Calculations on V_Ti^{0} in TiTaNb2N4 (P3m1, No. 156) (biaxial ε∥ = +1.5% on (0001), 32 atoms/cell) with GGA-PBEsol (remark: doubtful: the average over energy may be far from the value at the Fermi level itself, and can even change the other way) yield a density of states within about 0.4 eV of the Fermi level of 0.281 states/eV per atom.
With AM05, we obtain for Al5AsSbP3 (Pm, No. 6) a volume of 23 Å³ per atom.
With GGA-PBE, we obtain for the (010) facet of CoNiGeSi (Pmn2_1, No. 31) (t_film = 16.0 Å) a density of states within about 0.2 eV of the Fermi level of 0.675 states/eV per atom.
With PET-MAD-S 1.6+D3(BJ) (machine-learned potential), we obtain for a two-dimensional (2D) nanosheet of Cu2WS2Se2 (Cmm2, No. 35) (1L nanosheet) a formation energy of -0.4 eV per atom.
With GGA-PBEsol, we obtain for a sheet of In3Sb3SeS5Te3 (remark: doubtful) an ionization potential of 5.9 eV.
With PET-MAD-S 1.6 (machine-learned potential), we obtain for the (11-20) facet of KLuF4 (R-3m, No. 166) (t_film = 7.8 Å) a surface energy of 0.5 J/m².
With PBE+D3, we obtain for Bi_Sb^{0} in a sheet of SnBiSbTe4 (supercell of 28 atoms) (remark: doubtful) an electron affinity of 4.1 eV.
With GGA-PBEsol, we obtain for the (11-20) surface of Lu (P63/mmc) (7.0 Å film) a density of states within about 0.2 eV of the Fermi level of 1.800 states/eV per atom.
With r²SCAN, we obtain for Se_S (site 2 of 5) in MgCd2Zn2S5 (R3m, No. 160) (1/20 substitution) a substitution energy of 0.5 eV.
Calculations on Ti_Hf^{0} in HfTi2N3 (P-3m1, No. 164) (supercell of 24 atoms) with r²SCAN yield a density of states within about 0.4 eV of the Fermi level of 0.384 states/eV per atom.
Calculations on the (11-20) surface of PbSnSSe (R3m) (4.3 Å film) with HSE03 yield a calculated band gap of 1.8 eV.
Calculations on a two-dimensional (2D) nanosheet of Mo4Se7S (R3m, No. 160) (1L nanosheet) with rev-vdW-DF2 (remark: doubtful) yield an electron affinity of 4.1 eV.
With HSE, we obtain for a film, in (10-10) orientation, of CdSe (t ≈ 15 Å, outermost Se atoms replaced with S) a calculated band gap of 2.1 eV.
With PET-OMat-S (machine-learned potential), we obtain for Nb2Mo3 (C2/m, No. 12) a volume of 17 Å³ per atom.
Calculations on AlInGa2Sb4 (Pm) with revPBE+D3(BJ) yield a volume of 30 Å³ per atom.
Calculations on CaPd2Si2 (I4/mmm, No. 139) with GGA-PBEsol yield a volume of 17 Å³ per atom.
Measurements on AlCu (C2/m) find a volume of 14.03 Å³/atom (diffraction). Calculations on η2-AlCu (C2/m) with r²SCAN yield a volume of 14 Å³ per atom.
Calculations on a two-dimensional (2D) nanosheet of InGaS2 with optB86b-vdW yield an ionization potential of 6.5 eV.
Calculations on Na_Ba in orthorhombic BaTiO3 ((001)-oriented, in-plane biaxial strain of +1%, 1 of 6 sites doped) with GGA-PBE (remark: doubtful: it includes the strain energy of another functional's geometry) yield a substitution energy of 4.2 eV.
Calculations on Ge_As in LiFeAs (P4/nmm, No. 129) (1/8 substitution) with GGA-PBEsol (remark: doubtful) yield a substitution energy of 0.8 eV.
With WC, we obtain for Al_Si (next to 6 Co, 1 Ru and 6 Si) in RuCo3Si4 (R3, No. 146) (25% Al-doped) a density of states within about 0.4 eV of the Fermi level of 0.631 states/eV per atom, a spin polarisation near the Fermi level of -16.27 %, a net spin moment of the cell of 1.244 μB and a largest spin moment on one atom of 0.389 μB.
With MACE-MPA-0 (machine-learned potential), we obtain for V_P^{0} in FePI (Pmn2_1, No. 31) (vs. pure elements, 24 atoms/cell) (remark: doubtful: it relaxed to a cell whose proportions differ from the given one's by over 8%) a formation energy of 1.1 eV.
With optB88-vdW, we obtain for the (110) facet of β-NiAl (t_film = 4.1 Å) a density of states within about 0.2 eV of the Fermi level of 0.768 states/eV per atom.
With HSE06@PBE, we obtain for the (110) surface of Si2N2O (Cmc21) (14.2 Å film) a calculated band gap of 5.2 eV.
With HSE03, we obtain for Cs3VCr2F12 (Amm2, No. 38) a largest spin moment on one atom of 2.370 μB.
Calculations on Ca_La^{0} in CaLaCd2 (Fm-3m, No. 225) (vs. pure elements, 32 atoms/cell) with WC (remark: doubtful: it includes the strain energy of another functional's geometry) yield a formation energy of 0.1 eV.
Calculations on the (110) facet of NbP (I4_1md, No. 109) (t_film = 7.0 Å) with GGA-PBEsol yield a surface energy of 2.5 J/m².
Calculations on the (11-20) facet of δ-WN (t_film = 10.0 Å) with GGA-PBE yield a surface energy of 1.7 J/m².
Calculations on LuN (I4/mmm) (under -0.8% of biaxial strain in the (001) plane) with r²SCAN yield a density of states within about 0.4 eV of the Fermi level of 0.026 states/eV per atom.
Calculations on the (001) facet of NaCl-type YbS (t_film = 14.1 Å) with r²SCAN yield a surface energy of 0.7 J/m².
Calculations on the (110) facet of B2 TiZn (t_film = 10.9 Å) with HSE (remark: doubtful: the step to a band edge, which was taken from another method's bands, may not hold here) yield a calculated band gap of 0.0 eV.
With PBE0, we obtain for Y2GeSiO7 (Cm, No. 8) a calculated widest gap near the Fermi level of 7.046 eV and a calculated gap between filled and empty levels of 7.046 eV.